Calculated properties

| crystal | symmetry | system | theory | remark | volume [Å³ per atom] | lab value |
|---|---|---|---|---|---|---|
| SnCdSTe | #8 | at 1.5 GPa | PET-OMat-S (machine-learned potential) | - | 26.4 | - |
| zinc-blende gallium mononitride | #216 | [110] axis strained uniaxially by -1.6% | Tersoff (force field) | - | 11.3 | unstrained GaN (P63mc): volume 11.52 Å³/atom (diffraction) |
| Ti2NiAl2 | R3m | - | SevenNet-0 (machine-learned potential) | - | 15.3 | - |
| GaAlZn2Ag2Se6 | #1 | - | PET-OMAD-S+D3(BJ) (machine-learned potential) | - | 22.8 | - |
| RhMnAsO | #59 | parallel magnetic moments | LDA | doubtful | 15.1 | - |
| carbon bisulfide (CS2) | #136 | (001) plane strained biaxially by +2.25% | rVV10 | - | 26.0 | - |
| W3Sc4S | #65 | - | HSE06 | - | 19.1 | - |
| ScY3O6 | #148 | [0001] axis strained uniaxially by +1.5% | MACE-MPA-0 (machine-learned potential) | - | 14.6 | - |
| Cr2As | #225 | - | r2SCAN | not the ground state; doubtful | 16.8 | Cr2As (P4/nmm): volume 13.64 Å³/atom (diffraction) |
| wurtzite mercury(II) sulfide | - | - | SCAN | - | 25.8 | HgS (F-43m): volume 25.05 Å³/atom (diffraction) |
| Ga6P2AsSb3 | #156 | (0001) plane strained biaxially by -1% | r2SCAN | - | 24.5 | - |
| HfMgTi2P2 | I4mm | - | SevenNet-0 (machine-learned potential) | - | 16.0 | - |
| W5Ti7 | #65 | (001) plane strained biaxially by -1.5% | EAM (force field) | - | 16.6 | - |
| PtV2S6 | C2/m | - | r2SCAN+D3(BJ) | - | 17.4 | - |
| Sn2FeC6P6 | #162 | - | r2SCAN+rVV10 | - | 21.0 | - |
| Cs5AuAsP | R-3m | R-3m order with 100% unlike pairs | r2SCAN | - | 39.3 | - |
| In2Sc6N | #225 | - | r2SCAN | - | 20.3 | - |
| Cu2Pt2Co | #164 | [0001] axis strained uniaxially by +1.2% | EAM (force field) | - | 12.6 | - |
| fluorite-type dibismuth tetroxide | - | - | optB88-vdW | - | 14.4 | BiO2 (P21/m): volume 23.80 Å³/atom (298 K, diffraction) |
| Pd3Sb | #221 | - | PET-OMat-S (machine-learned potential) | - | 16.7 | - |
| In3Sc4N7 | #107 | - | r2SCAN | - | 12.0 | - |
| Pr2Zr2O5S2 | I4/mmm | +3% biaxial strain in the (001) plane | PET-OMat-S (machine-learned potential) | - | 18.5 | - |
| TiCrAs2 | Pmc21 | - | PBEsol | - | 16.0 | - |
| pyrite-type MnTe2 | Pa-3 | - | rev-vdW-DF2 | - | 21.5 | volume 27.89 Å³/atom (diffraction) |
| Be3MgGe4P8 | #5 | (001) plane strained biaxially by -1.5% | HSE06 | - | 18.1 | - |
| YRu | P63/mmc | - | WC | - | 22.5 | - |
| Pt2Cu3Al5 | P4/mmm | +1.2% uniaxial strain along [110] | EAM (force field) | doubtful: it relaxed to a cell whose proportions differ from the given one's by over 8% | 14.8 | - |
| GaAlIn2Se4 | #1 | (010) plane strained biaxially by +0.8% | PBEsol | - | 26.0 | - |
| AlFeRuCr | #216 | - | LDA | - | 11.7 | - |
| NiPtRu2N | #123 | at 10 GPa | r2SCAN | - | 11.8 | - |
| La2WO6 | Pmn21 | - | PBEsol | - | 14.8 | volume 15.04 Å³/atom (298 K, diffraction) |
| defect pyrochlore potassium metatantalate | - | - | PBEsol | - | 14.8 | KTaO3 (Pm-3m): volume 12.69 Å³/atom (298 K, diffraction) |